Calculated properties

O10Ta3V (Pm)
functional: DFT-PBE
ΔEf: -2.66 eV atom⁻¹

BSb, sheet, +3.6% biaxial strain in its plane
functional: PBE+D3(BJ)
electron affinity χ: 4.26 eV

CoPZr (F-43m)
functional: DFT-PBEsol
orientationally averaged effective hole mass (harmonic average): 1.223 m_0

ordered Sc0.8In0.1Ga0.1N (P-1)
functional: MACE-MPA-0 (machine-learned potential)
volume per atom: 11.4 Å^3/atom

cubic CaHfO3, external pressure of 4 GPa
functional: rVV10
theoretical energy band gap: 3.69 eV

FeTe (Fm-3m)
functional: DFT-PBE
remark: not the ground state
magnetic moment per atom: 1.29 μ_B/atom

As5In6P (Pm), under +3% shear between [001] and [100]
functional: DFT-r2SCAN
strain energy Es: 1.983 meV atom⁻¹
τ: 0.757 GPa

quartz (O2Si) (P3221), biaxial ε∥ = -0.5%, (0001) plane
functional: DFT-PBE
volume per atom: 12.5 Å^3/atom
experiment: unstrained O2Si (P3121): volume = 12.56 Å³/atom (diffraction)

Al6NP5 (P31m), biaxial ε∥ = +1.2%, (0001) plane
functional: DFT-PBEsol
theoretical min. direct gap: 1.493 eV

BaBiNaO6Ti (F-43m)
functional: DFT-PBE
bulk modulus B0: 133 GPa

GeSSe, sheet
functional: DFT-r2SCAN
remark: doubtful
VBM depth below vacuum: 5.98 eV

O6Pb2SnTi (P4/mmm)
functional: DFT-r2SCAN
electron effective mass: 0.30 m_0

ordered GaTe0.375Se0.375S0.25 (Pm)
functional: PET-OMAD-S+D3(BJ) (machine-learned potential)
volume per atom: 24.1 Å^3/atom

Ba2TiPbO6 (P4/mmm)
functional: PET-OMat-S (machine-learned potential)
volume per atom: 14.8 Å^3/atom

SnTi2 (P63/mmc), external pressure of 2.5 GPa
functional: revPBE
remark: doubtful
mean density of states in a window of roughly ±0.2 eV centred on EF: 0.510 states/eV per atom

Mo2SSe3 (P-6m2), -1.5% biaxial strain in the (0001) plane
functional: DFT-PBEsol
electron effective mass: 0.58 m_0

InMg2Tl (F-43m)
functional: PBEsol+D3
remark: doubtful: it includes the strain energy of another functional's geometry
ΔEf: -0.05 eV atom⁻¹

CuPtTi (F-43m)
functional: EAM (force field)
volume per atom: 16.1 Å^3/atom

ordered Cd0.5Zn0.5S (P-4m2)
functional: DFT (LDA)
orientationally averaged effective hole mass (harmonic average): 0.302 m_0

galena (PbS) (Fm-3m)
functional: RPBE
Poisson's ratio (Hill): 0.253
polycrystalline longitudinal elastic wave velocity vl: 3.512 km/s
transverse sound velocity vt of the polycrystalline aggregate: 2.021 km/s
θD from elastic constants: 220.4 K
experiment: Poisson's ratio = 0.28 (300 K, ultrasonic pulse-echo), longitudinal speed of sound = 3450 m/s (300 K, ultrasonic pulse-echo), transverse speed of sound = 1910 m/s (NaCl type), Debye temperature = 229 K (rock salt, 300 K)

TiMoCo2Si2 (Pmn21)
functional: DFT-PBE
volume per atom: 12.7 Å^3/atom

MoPt4Si6Zr (Pm), +1.5% strain along the [001] axis, no transverse cell relaxation
functional: DFT-PBEsol
mean density of states in a window of roughly ±0.4 eV centred on EF: 0.290 states/eV per atom
strain energy Es: 3.115 meV atom⁻¹
σ_uniaxial (tensile > 0): 4.299 GPa

MgZnO2 (P3m1)
functional: DFT-PBEsol
ΔEf: -2.08 eV atom⁻¹

CNiO3 (R-3c), in the ferromagnetic phase
functional: DFT-r2SCAN
unit cell dimension a: 4.598 angstrom
lattice parameter c: 14.61 angstrom
mass per unit volume: 4.421 g/cc
average nearest-neighbor distance: 1.444 angstrom
experiment: CNiO3 (R-3c): density = 4.39 g/cm³ (anhydrous); CNiO3 (calcite type, R-3c): a = 4.598, c = 14.723 Å (299 K, X-ray diffraction)

Ga3LaLi (I-4m2)
functional: PET-MAD-S 1.6 (machine-learned potential)
elastic stiffness c44: 45.32 GPa
Poisson's ratio (Hill): 0.241
polycrystalline longitudinal elastic wave velocity vl: 4.416 km/s
transverse sound velocity vt of the polycrystalline aggregate: 2.580 km/s
θD from elastic constants: 314.9 K

rock-salt CZr, external pressure of 20 GPa
functional: DFT (LDA)
mean density of states in a window of roughly ±0.2 eV centred on EF: 0.144 states/eV per atom

BGaInSb3 (P3m1)
functional: PET-OMAD-S (machine-learned potential)
elastic stiffness c44: 22.99 GPa
Poisson's ratio (Hill): 0.303
Vickers hardness (empirical model): 3.744 GPa
polycrystalline longitudinal elastic wave velocity vl: 3.865 km/s
transverse sound velocity vt of the polycrystalline aggregate: 2.056 km/s
θD from elastic constants: 229.5 K

ordered Ga0.5Al0.5As0.5Sb0.5 (P3m1), biaxial ε∥ = +2%, (0001) plane
functional: GW (G0W0 from PBE)
theoretical min. direct gap: 0.493 eV

GaAlSb2 (R3m)
functional: PBE+D3(BJ)
remark: without LO-TO splitting
ω_max(Γ): 320 cm^-1

LaYAl2O6 (I-42m), -4.5% uniaxial strain along [001], other dimensions held
functional: DFT-r2SCAN
remark: doubtful
orientationally averaged effective hole mass (harmonic average): 1.869 m_0

1T-HfSe2 (P-3m1)
functional: GW (G0W0 from PBE)
theoretical energy band gap: 0.93 eV
experiment: band gap = 1.13 eV (CdI2 type, indirect, optical absorption)

NbS4Sn (P-6m2)
functional: optB88-vdW
lowest zone-center optical phonon frequency (negative if imaginary): -58.60 cm^-1